Computed values

Q: What does PBEsol give for MnNi3Al2 (I4/mmm) (I4/mmm order with 56% unlike pairs)?
A: The volume is 12 Å³/atom.

Task: estimate the rigid-ion Morse (force field) result for ScAlO3 (R3) (R3 order with 62% unlike pairs).
Answer: transverse speed of sound in a polycrystal 4.975 km/s and elastic Debye temperature 766.9 K
Experiment gives ScAlO3 (Pnma) a transverse speed of sound of 4.86 km/s (polycrystal, bulk density 4.15 g/cm3).

Task: estimate the PBE result for Lu₂ScInN₄ (I-4m2).
Answer: calculated band gap 0.6 eV

Q: What does PBEsol give for Sb₂S (Cmce)?
A: The longest distance from Sb to its first shell of neighbours is 3.245 Å.

Task: estimate the PBE result for tetragonal LaVO4 (I41/amd) (-1% biaxial strain in the (100) plane).
Answer: energy relative to the unstrained cell 2.804 meV/atom and mean in-plane stress, positive in tension -2.798 GPa

Task: estimate the PET-OMAD-S (machine-learned potential) result for Cd₃B₂Sn₃C₂ (P-6m2).
Answer: lowest optical phonon at the zone centre (negative if imaginary) -54.80 cm⁻¹

Task: estimate the PBE result for Y₄Pd₄AlBi (P4/m) (+1.5% uniaxial strain along [100]) (remark: doubtful).
Answer: energy relative to the unstrained cell 1.309 meV/atom

Q: What does MACE-MPA-0 (machine-learned potential) give for TaTiN₂ (P-6) (-1.5% biaxial strain in the (0001) plane)?
A: The volume is 11 Å³/atom.

Task: estimate the PBEsol result for inverse Heusler Mn₂CoAl (+2.4% biaxial strain in the (001) plane, other dimensions held) (remark: doubtful).
Answer: lowest optical phonon at the zone centre (negative if imaginary) 233.1 cm⁻¹

Q: What does SevenNet-l3i5 (machine-learned potential) give for La₂PdO₄ (Cmce)?
A: The volume is 15 Å³/atom.
Experimentally, La2PdO4 (I4/mmm) has a volume of 14.82 Å³/atom (diffraction).

Task: estimate the rev-vdW-DF2 result for ScGe₂SbTe₅ (P3m1) (+1.5% biaxial strain in the (0001) plane, other dimensions held).
Answer: hole mass (harmonic mean over directions) 0.175 m_e, energy relative to the unstrained cell 3.908 meV/atom and mean in-plane stress, positive in tension 1.432 GPa

Q: What does PBE+U give for PtV₂O₆ (Cmmm)?
A: The net moment is 0.0 μB/atom.

Q: What does LDA give for ZrGeO4 (I-4m2) (-1.5% biaxial strain in the (110) plane)?
A: The volume is 12 Å³/atom.
In the lab, unstrained ZrGeO4 (I41/a) shows a volume of 10.41 Å³/atom (diffraction).

Task: estimate the PBEsol result for Pd₂Ge (P6₃/mmc) (at 10 GPa).
Answer: volume 14 Å³/atom

Q: What does PBE+U give for NaCuCoO₂ (Pnma)?
A: The energy of formation is -1.1 eV/atom.

Q: What does PBEsol give for a two-dimensional crystal of Hf₃S₅Te (+6% biaxial strain in its plane)?
A: The calculated band gap is 1.5 eV.